Calculated properties

Within PET-OMat-S (machine-learned potential), CsCl-type rhodium aluminide is found to have a volume of 13.5 Å³/atom.
smithsonite (zinc carbonate) was studied in PET-OMAD-S (machine-learned potential) (remark: without LO-TO splitting), where its highest zone-center phonon equals 1392 cm-1. Measurements on it find a highest zone-centre phonon of 1408 cm⁻¹ (powder, Raman).
Within WC, RbO3Br (R3m) (+1% biaxial strain in the (0001) plane, other dimensions held) is found to have an energy relative to the unstrained cell of 0.484 meV/atom and a mean in-plane stress, positive in tension of 0.478 GPa.
InAl2NAs2 (#119) was studied in PBEsol, where its bulk modulus equals 85 GPa.
Within PBEsol, ordered Sn0.75Si0.25C (#215) is found to have a static dielectric constant of 13.2.
rock-salt titanium mononitride ([111] axis strained uniaxially by +1%) was studied in PBEsol, where its lattice constant a equals 4.211 Å, its density equals 5.505 g/cm³, its mean distance to the nearest neighbour equals 2.105 Å, its shortest distance from Ti to its first shell of neighbours equals 2.105 Å, its longest distance from Ti to its first shell of neighbours equals 2.105 Å and its mean transverse strain equals -0.255 %. As measured, unstrained TiN (Fm-3m) has a = 4.242 Å (X-ray diffraction) and a density of 5.43 g/cm³ (theoretical (fully dense) value).
PtAs2 (Pa-3) was studied in PBEsol, where its Poisson's ratio (Hill average) equals 0.254, its longitudinal speed of sound in a polycrystal equals 5.112 km/s, its transverse speed of sound in a polycrystal equals 2.936 km/s and its elastic Debye temperature equals 371.5 K. Experiment gives PtAs2 (Pa-3) a Debye temperature of 325 K (approximate).
AlB2-type scandium diboride (#191) (at 5 GPa) was studied in r2SCAN, where its volume equals 9.9 Å³/atom. In experiments on ScB2 (P6/mmm) at ambient pressure, the volume is 10.08 Å³/atom (diffraction).
Ti2ZrC3 (#139) was studied in optB88-vdW, where its density of states within about 0.2 eV of the Fermi level equals 0.137 states/eV per atom.
CaMg2N2 (calcium magnesium nitride) (#164) was studied in MS2, where its hole mass (harmonic mean over directions) equals 0.482 m_e.
GaBPSb (#156) ((0001) in-plane biaxial strain of +2%) was studied in PBEsol+D3(BJ), where its calculated smallest direct gap equals 0.654 eV.
Within PBE, TaMo3 (#123) is found to have a volume of 16.3 Å³/atom.
Within PBEsol, rock-salt lead(II) selenide is found to have a shear modulus (Hill average) of 30.31 GPa, a Young's modulus (Hill average) of 76.57 GPa, an elastic constant C11 of 138.5 GPa, an elastic constant C12 of 11.55 GPa and an elastic constant C44 of 17.54 GPa. Experimentally, PbSe (Fm-3m) has a shear modulus of 26.2 GPa (isotropic average of measured elastic constants), a Young's modulus of 65.2 GPa (rock salt, ultrasonic sound velocity), a C11 of 123.7 GPa (300 K), a C12 of 19 GPa (cubic) and a C44 of 16.42 GPa (rock salt, 195.8 K).
Within PBEsol, AlBAs2 (P-4m2) is found to have a volume of 18.0 Å³/atom.
LaIn3 (#221) was studied in r2SCAN, where its resistivity at 300 K equals 17.6 μΩ cm. Experiment gives it a resistivity of 15.7 μΩ cm (AuCu3 type, single crystal, 300 K, four-probe dc).
MgAgSn (#216) was studied in PBEsol (remark: without LO-TO splitting), where its highest zone-center phonon equals 198 cm-1.